DFT results

GW (G0W0@PBE) run on naquite (iron monosilicide), uniaxially strained by -3% along [111] (remark: doubtful: the gap is so narrow that the bands may be crossed or inverted) finished: computed band gap = 0.11 eV [measured: unstrained FeSi (B20 cubic chiral, P213): band gap 0.06 eV (single crystal, electrical resistivity)]
HSEsol run on ordered Hf0.25Ti0.75O2 [Cm] finished: computed band gap = 4.39 eV
HSE06@PBE run on MgP2SnS6, two-dimensional (2D) nanosheet, biaxial strain ε_∥ = -1.6% finished: computed band gap = 2.55 eV
PBE+D3(BJ) run on NbReS2Te2 [P-6m2], pressure: 4 GPa finished: computed band gap = 0.00 eV